DFT results

Q: What does MS-PBEl give for InSb in Cmcm (biaxial ε_∥ = -1%, (100) plane)?
A: The volume is 27.5 Å³/atom.
In the lab, unstrained InSb (F-43m) shows a volume of 33.98 Å³/atom (diffraction).

Task: estimate the r2SCAN result for Cs4SrCaMg2Bi4 in Ama2.
Answer: volume 43.3 Å³/atom

Task: estimate the HSE06 result for LaNiAs2 in P4/nmm.
Answer: volume 20.4 Å³/atom

Q: What does vdW-DF2 give for BaSr3O4 in Cmmm?
A: The volume is 19.5 Å³/atom.

Task: estimate the PET-OMAD-S (machine-learned potential) result for MgTiCl6 in R-3.
Answer: volume 22.1 Å³/atom

Q: What does r2SCAN give for HgPb2SnS4 in Cmmm?
A: The volume is 24.8 Å³/atom.

Task: estimate the r2SCAN result for LaAg2Ga2 in I4/mmm.
Answer: volume 21.0 Å³/atom

Q: What does r2SCAN give for Sn4Pb2S3Te3 in P2/m?
A: The volume is 30.1 Å³/atom.

Q: What does r2SCAN give for IrRh4 in I4/m?
A: The volume is 13.8 Å³/atom.

Task: estimate the PET-OMAD-S (machine-learned potential) result for CaZnGe in P6_3/mmc.
Answer: volume 20.9 Å³/atom

Task: estimate the HSE06 result for AgAu7CuSn2 in Cm (under uniaxial strain of -0.75% in the [100] direction).
Answer: volume 18.8 Å³/atom

Q: What does r2SCAN give for Nb3B2 in P4/mbm?
A: The volume is 12.7 Å³/atom.